{"compound": "Cr1 O6 V3", "space_group": "P1, #1", "method": "r2SCAN+U", "formation energy [eV/atom]": -2.48}
{"compound": "Ag1 K5 P2", "space_group": "R-3m, #166", "method": "r2SCAN+rVV10", "theoretical band gap [eV]": 1.45}
{"compound": "Pt5 Rh1 Y2", "space_group": "I4122, #98", "method": "PBE", "volume [Å³/atom]": 17.4}
{"compound": "MnO (manganese monoxide)", "space_group": "I-4m2, #119", "method": "PBE", "net magnetic moment [μB/atom]": 0.00}
{"compound": "Se3 Sn1 Tl4", "space_group": "I4/mcm, #140", "observed": "Se3 Sn1 Tl4 (P4/ncc): density 8.25 g/cm³ (directly measured)", "method": "PBE", "density [g/cm³]": 8.30, "energy above competing phases [meV/atom]": 40, "cohesive energy [eV/atom]": 2.73, "states at Fermi level [per eV per atom]": 0.01}
{"compound": "B2 O7 Si2", "space_group": "C2, #5", "method": "PBE", "formation energy [eV/atom]": -2.58}
{"compound": "Ag1 Ca2 P3 Zn2", "space_group": "P63/mmc, #194", "method": "HSE06", "theoretical band gap [eV]": 0.31}
{"compound": "Ca2 Mn1 O6 Ti1", "space_group": "P21/c, #14", "method": "PBE", "theoretical band gap [eV]": 1.31}
{"compound": "Br8 Ga2 Hg3", "space_group": "P-1, #2", "method": "r2SCAN+rVV10", "volume [Å³/atom]": 30.6}
{"compound": "Ba1 Mn2 O5 Y1", "space_group": "P4/nmm, #129", "observed": "volume 13.08 Å³/atom (diffraction)", "method": "r2SCAN+U", "volume [Å³/atom]": 13.1}
{"compound": "Ca1 Nb3 O6", "space_group": "Immm, #71", "method": "r2SCAN", "largest atomic moment [μB]": 0.18, "magnetisation [T]": 0.00, "lead of parallel spins over the best other order [meV per magnetic atom]": -9.4}
{"compound": "KFeF4", "space_group": "I41/a", "method": "r2SCAN+U", "largest atomic moment [μB]": 3.91, "magnetisation [T]": 0.00, "lead of parallel spins over the best other order [meV per magnetic atom]": -4}
{"compound": "TaS2 (tantalum(IV) sulfide)", "space_group": "R-3m, #166", "observed": "TaS2 (Fmm2): volume 35.06 Å³/atom (diffraction)", "method": "r2SCAN+D3", "volume [Å³/atom]": 19.5}
{"compound": "K2Te3 (potassium tritelluride)", "space_group": "Pnma, #62", "method": "HSE06", "theoretical band gap [eV]": 1.26}
{"compound": "Ge1 O12 Ta4", "space_group": "I-4, #82", "method": "PET-MAD, Reuss's bound at 300 K (on a structure that the potential relaxed and DFT didn't)", "Reuss bulk modulus at 300 K by a learned potential [GPa]": 138}
{"compound": "Sr2Co2O5", "space_group": "Cc", "method": "r2SCAN+U", "net magnetic moment [μB/atom]": 0.00}